Calculated properties

DFT-r2SCAN gives Y3Au2Zn2Si4 [Immm] a mean atomic volume of 19.1 A^3/atom.

DFT-r2SCAN predicts that ThAl [#63] has a mean atomic volume of 27.0 A^3/atom.

DFT-r2SCAN gives ScRhBi2 [#129] a mean atomic volume of 23.1 A^3/atom.

DFT-r2SCAN predicts that BaTi4N6 [#63] has a mean atomic volume of 11.5 A^3/atom.

DFT-r2SCAN predicts that Zr2TiIn3 [#65] has a mean atomic volume of 21.1 A^3/atom.

r2SCAN+rVV10 gives FrH2 [C2/m] a mean atomic volume of 26.1 A^3/atom.

DFT-r2SCAN gives Cu4P [#121] a mean atomic volume of 12.8 A^3/atom.

DFT-r2SCAN predicts that Sc4PtGa12 [Im-3m] has a mean atomic volume of 17.0 A^3/atom.

r2SCAN+rVV10 predicts that Y5Bi4Te [#87] has a mean atomic volume of 30.7 A^3/atom.

r2SCAN+rVV10 gives RbCePo2 [#194] a mean atomic volume of 42.0 A^3/atom.

DFT-r2SCAN predicts that LaY2Mg3Pt3 [#38] has a mean atomic volume of 22.0 A^3/atom.

DFT-r2SCAN predicts that Y2HfIr4Ga3 [#115] has a mean atomic volume of 18.7 A^3/atom.

DFT-r2SCAN gives Hf4C2AsTe [#187] a mean atomic volume of 16.6 A^3/atom.

DFT-r2SCAN predicts that V3CrB4 [Pmm2] has a mean atomic volume of 8.8 A^3/atom.

DFT-r2SCAN predicts that Li2PaO3 [Cmmm] has a mean atomic volume of 13.0 A^3/atom.

DFT-r2SCAN predicts that FePt4Cu3 [#123] has a mean atomic volume of 13.6 A^3/atom.

DFT-r2SCAN predicts that La8FeNi2 [#12] has a mean atomic volume of 31.8 A^3/atom.

DFT-r2SCAN gives Ba6PdPt2Au [R3] a mean atomic volume of 40.5 A^3/atom.

r2SCAN+U gives Sr3LaFe2Ta2O12 [#1] a mean atomic volume of 12.8 A^3/atom.

Experimentally, LuAu3Al7 (R-3c) has a volume of 17.52 Å³/atom (diffraction). DFT-r2SCAN gives LuAu3Al7 [R-3c] a mean atomic volume of 17.6 A^3/atom.

DFT-r2SCAN predicts that IrPd8Pt2 [#12] has a mean atomic volume of 14.9 A^3/atom.

r2SCAN+rVV10 gives InSn2Bi [#123] a mean atomic volume of 27.9 A^3/atom.

DFT-r2SCAN gives Ta4Nb3Pt [#123] a mean atomic volume of 17.5 A^3/atom.

r2SCAN+U gives AgCuAlF6 [C2/c] a mean atomic volume of 13.1 A^3/atom.

r2SCAN+rVV10 predicts that NiCrSe4 [#12] has a mean atomic volume of 19.5 A^3/atom.

When FeSbS (P21/c) is measured, the volume is 16.59 Å³/atom (diffraction). DFT-r2SCAN gives gudmundite (FeSbS) a mean atomic volume of 16.4 A^3/atom.

Experiment gives Cs3AsO4 (Pnma) a volume of 23.30 Å³/atom (diffraction). DFT-r2SCAN predicts that Cs3AsO4 [Pnma] has a mean atomic volume of 23.5 A^3/atom.

DFT-r2SCAN gives TbYO2(O2) [#8] a mean atomic volume of 12.9 A^3/atom.

DFT-r2SCAN predicts that Ta6Fe5Rh [#71] has a mean atomic volume of 14.7 A^3/atom.

DFT-r2SCAN gives Hf2TiCu4Si4 [#71] a mean atomic volume of 14.2 A^3/atom.

DFT-r2SCAN gives Sc6Ni16Ga7 [#225] a mean atomic volume of 13.5 A^3/atom.

DFT-r2SCAN predicts that Ti4CuZn [P4/mmm] has a mean atomic volume of 15.6 A^3/atom.